DFT results

tetragonal thallium indium disulfide (I4/mcm, tetragonal)
functional: HSE06+D3
volume per atom: 24.4 Å³ per atom
experimental value: TlInS2 (P63/mmc): volume = 23.43 Å³/atom (diffraction)

monoclinic K2Zn2O3 (P21/c, monoclinic)
functional: r2SCAN
volume per atom: 14.8 Å³ per atom